Compound & Symmetry & System & Functional & Result & experimental value \\
\hline
Zr$_2$Ni$_2$Sn & Cmmm & (010)-plane biaxial strain: +1.5% & r²SCAN+SOC & atomic volume 17.9 Å^3/atom & unstrained Zr2Ni2Sn (P4/mbm): volume 17.05 Å³/atom (diffraction) \\
Pd$_2$PtAu & P4/mmm & - & DFT-r2SCAN & average DOS within approximately ±0.2 eV of the Fermi level 1.485 states/eV per atom; average band velocity magnitude at E$_F$ 2.685 10⁵ m/s & - \\